Simulation summary

Crystal	Space group	Case	lab value	Functional	Computed minimum direct band gap [eV]
trigonal SrAg2Te2(10-11) slab	P-3m1, No. 164	10.6 Å thick film	-	HISS	2.310
orthorhombic zinc telluride(010) slab	Pmmn, No. 59	19.8 Å thick film	bulk ZnTe (F-43m): band gap = 2.26 eV	PBEsol+D3(BJ)	1.274